First-principles data

β-Li3TaO4, +1% axial strain in the [001] direction by DFT-PBEsol (remark: doubtful) → hole mass (harmonic mean over directions) 1.907 m_e
Nb4Ta3Mo2 (P-3m1, no. 164), pressure: 8 GPa by DFT-r2SCAN → lattice constant a 4.584 Å, lattice constant c 8.284 Å, density 12.19 g/cm³, mean distance to the nearest neighbour 2.737 Å, shortest distance from Nb to its first shell of neighbours 2.741 Å, longest distance from Nb to its first shell of neighbours 2.822 Å
Fe2Si (P-62m, no. 189) by MACE-MPA-0 (machine-learned potential) → volume 11.3 Å³ per atom
V11Co (Immm, no. 71) by DFT-r2SCAN → longest distance from V to its first shell of neighbours 2.598 Å
YbFCl (P4/nmm, no. 129) by DFT-r2SCAN (remark: doubtful: two programs disagree under PBEsol) → mean electron effective mass 0.49 electron masses
In5GaAs2Sb4 (Cm, no. 8), biaxial ε∥ = +1%, (010) plane by DFT-r2SCAN → longest distance from As to its first shell of neighbours 2.721 Å, strain normal to the (010) plane -0.624 %
Pd3Ag2 (P4/mmm) by AM05 → density of states within about 0.2 eV of the Fermi level 0.856 states/eV per atom
Hf3TeSeS4, 2D slab by DFT-PBEsol → hole mass (harmonic mean over directions) 0.221 m_e
GeTiO3 (Amm2, no. 38) by DFT (LDA) (remark: doubtful) → mean electron effective mass 1.16 electron masses
InGaMgO4 (R3m, no. 160) by DFT-r2SCAN → formation energy -2.29 eV per atom
Fe2Pt2CoNi2 (C2/m, no. 12), using the Fe2Pt2PdNi2 cell parameters by PBEsol+DMFT → computed band gap 0.00 eV
PaRu2In (Fm-3m, no. 225), biaxial ε∥ = +1.6%, (001) plane by DFT-r2SCAN → volume 18.7 Å³ per atom
HgN2 (C2/m, no. 12), pressure: 0.5 GPa by MN15 → computed band gap 1.41 eV
Pb2CdBeSe4 (P3m1, no. 156) by DFT-r2SCAN → computed band gap 0.80 eV
Sc4Mn4PbSi3 (I4mm, no. 107), ferromagnetic (101) planes stacked antiferromagnetically by DFT-PBEsol (remark: doubtful: the cells may differ in a second way, such as a distortion that only some of them made, so their differences needn't come from the stated change) → density 5.869 g/cm³, mean distance to the nearest neighbour 2.431 Å
KMn2H7 (Cmmm, no. 65) by DFT-r2SCAN (remark: doubtful) → largest spin moment on one atom 3.164 μB
Cu4ZnAl (P-1, no. 2) by PET-OMat-S (machine-learned potential) → bulk modulus 124 GPa
stannite-type Cu2HgSnS4, pressure: 6 GPa by DFT-r2SCAN → lattice constant a 5.462 Å, lattice constant c 10.66 Å, density 6.000 g/cm³, mean distance to the nearest neighbour 2.300 Å, shortest distance from S to its first shell of neighbours 2.248 Å, longest distance from S to its first shell of neighbours 2.513 Å [observed: Cu2HgSnS4 (stannite, I-42m) at ambient pressure: a = 5.576, c = 10.871 Å (300 K), density 5.646 g/cm³ (300 K, X-ray)]
PbSi5Ge6 (P3m1), at 0.5 GPa by DFT-r2SCAN → density of states within about 0.4 eV of the Fermi level 0.137 states/eV per atom
CsRbNiH4 (I-4m2), on the lattice of CsRbPdH4 by DFT-PBEsol → computed smallest direct gap 1.292 eV
Ni2PtAl3 (P3m1), -0.5% biaxial strain in the (10-10) plane by EAM (force field) → energy relative to the unstrained cell 0.371 meV/atom, mean in-plane stress, positive in tension -0.837 GPa
InGa6N4As3 (R3m, no. 160), biaxial ε∥ = -0.5%, (0001) plane by DFT-r2SCAN → volume 16.4 Å³ per atom
YScGaN3 (Imm2), at 5 GPa by DFT-r2SCAN → longest distance from Ga to its first shell of neighbours 2.325 Å, change in volume -2.447 %
LuCu2O4 (I41/a) by DFT-r2SCAN → volume 10.6 Å³ per atom
Zr3AlC (Pm-3m, no. 221), +1% (001) biaxial strain, out-of-plane dimension fixed by PET-OMat-S (machine-learned potential) → energy relative to the unstrained cell 3.555 meV/atom, mean in-plane stress, positive in tension 3.017 GPa
C8H4As2 (P21/c, no. 14), pressure: 4 GPa by DSH → computed smallest direct gap 1.684 eV
CuZr2Sb3 (P-4m2, no. 115) by DFT (LDA) → density of states within about 0.2 eV of the Fermi level 0.580 states/eV per atom
TaW2Ti4Cu2 (C2/m, no. 12) by EAM (force field) (remark: doubtful: it relaxed to a cell whose proportions differ from the given one's by over 8%; without LO-TO splitting) → highest zone-center phonon frequency 312 cm⁻¹
Ta2O5 (C2/m, no. 12), [001] axis strained by +2.4%, remaining dimensions unchanged by DD-r²SCANH → computed smallest direct gap 6.156 eV [observed: unstrained Ta2O5 (Amm2): band gap 4.0 eV (powder, diffuse reflectance)]
C30H12O4 (P-1, no. 2), pressure: 2 GPa by HSE06+D3 (remark: doubtful) → mean electron effective mass 2.56 electron masses
Sr4CdS5 (I4/mmm, no. 139) by DD-PBE0 → computed band gap 2.64 eV
KP6 (Pm-3m) by PET-OMAD-S (machine-learned potential) → elastic constant C11 16.46 GPa, elastic constant C12 27.37 GPa, elastic constant C44 -1.47 GPa